Simulation summary

FeNiB2 in Pmn2_1, orthorhombic, -0.75% uniaxial strain along [100] | PBE | distance from Ni to its farthest first-shell neighbor 2.191 angstrom | mean transverse strain ε_trans 0.315 %
TiW3CN3 in P3m1, trigonal | PBE (remark: doubtful) | magnetic moment 0.07 μB per atom
3C-SiC in F-43m | MEAM (force field) | ΔE relative to R3m -4.59 meV per atom
CaGeV2O8 in C2/c, monoclinic | PBE+U | magnetic moment 0.00 μB per atom
ordered HfS1.5Se0.5 in P3m1, trigonal, -1.5% biaxial strain in the (0001) plane | PBE | calculated E_g (direct) 1.293 eV
FeTaO4 in P2/c | LDA (remark: doubtful: it includes the strain energy of another functional's geometry) | E_form -2.42 eV/atom
ordered Ge0.375Si0.625 in Cm, monoclinic | GFN1-xTB (tight binding) | average volume per atom 22.9 Å3/atom
ordered Na0.25Li1.75O in P-43m, cubic | PBE | lattice parameter a 4.782 angstrom | theoretical density 2.058 g/cm3 | mean nearest-neighbour distance 2.039 angstrom | shortest Na–X distance (X in the first shell) 2.169 angstrom | distance from Na to its farthest first-shell neighbor 2.391 angstrom
ScAl2BN4 in Pm, on the lattice of GaAl2BN4 | PBE (remark: doubtful) | directionally averaged hole effective mass (harmonic mean) 3.808 m0
HgTe in P3_221, trigonal | r2SCAN (remark: without LO-TO splitting) | highest-frequency Γ mode without LO–TO splitting 177 cm^-1 [measured: HgTe (zinc blende, F-43m): highest zone-centre phonon 116 cm⁻¹ (film, 1.5 K, resonant Raman scattering)]
MgSnN2 in P3m1 | PBE (remark: doubtful) | Hill shear modulus 56.62 GPa | VRH Young's modulus 145.7 GPa | elastic modulus C11 204.1 GPa | elastic modulus C12 86.81 GPa | elastic modulus C13 63.07 GPa | elastic modulus C33 194.2 GPa
NbMoN2 in P-3m1 | AM05 | electronic DOS in a window of about ±0.2 eV centered on the Fermi energy 0.382 states/eV per atom
Zn2NCl in R3m, rhombohedral, +1% biaxial strain in the (0001) plane | PBE+D3(BJ) | lattice parameter a 3.477 angstrom | cell length c 19.18 angstrom | theoretical density 4.470 g/cm3 | mean nearest-neighbour distance 2.056 angstrom | shortest Cl–X distance (X in the first shell) 2.438 angstrom | distance from Cl to its farthest first-shell neighbor 2.438 angstrom
Ce2TeI2, sheet, on the lattice of La2TeI2 | revPBE | electronic DOS in a window of about ±0.2 eV centered on the Fermi energy 2.509 states/eV per atom | spin polarisation in the vicinity of the Fermi level 82.32 % | largest local magnetic moment (spin contribution) 1.028 Bohr magnetons
MgF2 in Pa-3, cubic, at 5 GPa | PBEsol (remark: without LO-TO splitting) | highest-frequency Γ mode without LO–TO splitting 488 cm^-1 [measured: MgF2 (P42/mnm) at ambient pressure: highest zone-centre phonon 515 cm⁻¹ (polarized Raman scattering at room temperature)]
WTiO4 in Cmmm, orthorhombic, +2.4% uniaxial strain along [100] | PBE | electronic DOS in a window of about ±0.2 eV centered on the Fermi energy 0.639 states/eV per atom | energy difference ΔE with respect to the unstrained lattice 9.045 meV per atom | uniaxial stress σ (positive in tension) 11.05 GPa
WN2 in P6_3/mmc, hexagonal | AM05 | elastic modulus C33 1011 GPa | elastic modulus C44 237.5 GPa | Hill-averaged Poisson ratio 0.240 | polycrystalline P-wave velocity 7.494 km/s | S-wave velocity of the polycrystalline material 4.383 km/s | elastic Debye temperature θ_D 684.6 K
Fe5CoSe6 in P-3m1, trigonal | PET-OMat-S (machine-learned potential) | K_0 91 GPa
Sc2GeSiO7 in Cm, monoclinic, +1.6% biaxial strain in the (010) plane | PET-OMAD-S (machine-learned potential) | energy difference ΔE with respect to the unstrained lattice 4.134 meV per atom | mean biaxial stress (tension positive) 3.506 GPa
ordered In2S0.5Se0.5Te2 in C2/m, monoclinic, at 4 GPa | PBE+D3(BJ) | electronic DOS in a window of about ±0.2 eV centered on the Fermi energy 0.367 states/eV per atom
ordered Hf0.25Ti0.75Se2 in P-43m, cubic | r2SCAN | E_form -0.95 eV/atom
cubic InAs in F-43m, cubic, +1% uniaxial strain along [111] | r2SCAN | energy difference ΔE with respect to the unstrained lattice 0.834 meV per atom | uniaxial stress σ (positive in tension) 0.927 GPa
ZrNb7 in P2/m, monoclinic, -0.75% biaxial strain in the (100) plane | PBEsol | distance from Nb to its farthest first-shell neighbor 3.351 angstrom | out-of-plane strain normal to (100) 1.088 %
RuNi3Ge4 in Pm, monoclinic, +2.4% uniaxial strain along [001] | SevenNet-0 (machine-learned potential) (remark: doubtful: it relaxed to a cell whose proportions differ from the given one's by over 8%) | average volume per atom 14.1 Å3/atom